First-principles data

| Formula | Symmetry | System | Theory | Remark | Result | observed |
|---|---|---|---|---|---|---|
| Al2 As3 In1 | C222, No. 21 | uniaxially strained by -0.8% along [010] | HSE06@PBE | - | calculated energy gap 1.84 eV | - |
| Al1 As1 Ti1 | Fdd2, No. 43 | under biaxial strain of +2.4% in the (001) plane | optB88-vdW | - | near-Fermi-level density of states (DOS, window half-width ≈ 0.2 eV) 0.375 states/eV per atom; strain energy per atom 15.94 meV/atom; average of the two in-plane principal stresses (tension taken as positive) 6.397 GPa | - |
| C2 N2 Ta1 W3 | Pmm2, No. 25 | - | MACE-MPA-0 (machine-learned potential) | - | V/N 10.4 Å³/atom | - |
| Pt1 Se4 Ti1 | P2/m, No. 10 | - | DFT (LDA) | - | near-Fermi-level density of states (DOS, window half-width ≈ 0.2 eV) 0.288 states/eV per atom | - |
| Ge1 O7 Si1 Y2 | Pm, No. 6 | - | DFT-PBE | - | enthalpy of formation -2.92 eV per atom | - |
| Ge3 Sn1 | P3m1, No. 156 | - | DFT (LDA) | - | lowest q = 0 optical phonon frequency ν_opt (minus sign if imaginary) 36.70 1/cm | - |
| Au3 O2 Rb1 | P-3m1, No. 164 | - | DFT-PBE | without LO-TO splitting | highest optical phonon frequency at Γ 526 1/cm | - |
| B1 zirconium mononitride | - | under biaxial strain of +4.5% in the (110) plane | RPBE | - | near-Fermi-level density of states (DOS, window half-width ≈ 0.2 eV) 0.352 states/eV per atom; Fermi-surface average of v_F 9.442 10⁵ m/s; strain energy per atom 63.91 meV/atom; average of the two in-plane principal stresses (tension taken as positive) 17.72 GPa | - |
| As2 Mg1 Na2 Zn1 | P-4m2, No. 115 | - | PET-MAD-S 1.6 (machine-learned potential) | - | isotropic shear modulus μ (Hill approximation) 28.02 GPa; polycrystalline Young's modulus (Hill) 68.60 GPa; elastic stiffness coefficient c11 91.33 GPa; elastic stiffness coefficient c12 11.43 GPa; elastic stiffness coefficient c13 21.83 GPa; elastic stiffness coefficient c33 80.28 GPa | - |
| Ga2 In1 O6 Sc1 | R3, No. 146 | - | DFT-PBEsol | without LO-TO splitting | highest optical phonon frequency at Γ 633 1/cm | - |
| Cu3Au-type VPt3 | - | - | DFT-r2SCAN | - | V/N 14.9 Å³/atom | volume = 14.49 Å³/atom (diffraction) |
| 4H-silicon carbide | P6_3mc, No. 186 | - | HSE06+D3(BJ) | - | calculated lowest direct bandgap 4.405 eV | SiC (3C, F-43m): smallest direct gap = 6.0 eV (298 K) |
| Al1 Ga4 N5 | I-4m2, No. 119 | - | DFT-PBEsol | doubtful: it includes the strain energy of another functional's geometry | enthalpy of formation -0.79 eV per atom | - |
| B2 CoGa | Pm-3m | -4.5% biaxial strain in the (001) plane | DFT-r2SCAN | - | near-Fermi-level density of states (DOS, window half-width ≈ 0.2 eV) 0.480 states/eV per atom; Fermi-surface average of v_F 4.154 10⁵ m/s; strain energy per atom 23.38 meV/atom; average of the two in-plane principal stresses (tension taken as positive) -6.891 GPa | - |
| akimotoite (magnesium metasilicate) | R-3, No. 148 | - | DFT-r2SCAN | without LO-TO splitting | highest optical phonon frequency at Γ 797 1/cm | highest zone-centre phonon = 802 cm⁻¹ (powder, 293 K, Raman spectroscopy) |
| HfZr5N6 | C2/m | - | DFT-PBEsol | - | enthalpy of formation -1.98 eV per atom | - |